First-principles data

[DFT (LDA)] ZrZnK2O4 [F-43m, cubic]: cell volume per atom = 21 A^3/atom
[MACE-MPA-0 (machine-learned potential)] Al2ScLuO6 [Fm-3m, cubic]: cell volume per atom = 10 A^3/atom
[PET-OMat-S (machine-learned potential)] spinel Co2SiO4, +0.5% biaxial strain in the (001) plane: cell volume per atom = 10 A^3/atom; vs experimental value: unstrained Co2SiO4 (Pnma): volume 10.62 Å³/atom (diffraction)
[DFT-PBEsol] AlBiO3 [R3m, rhombohedral]: cell volume per atom = 11 A^3/atom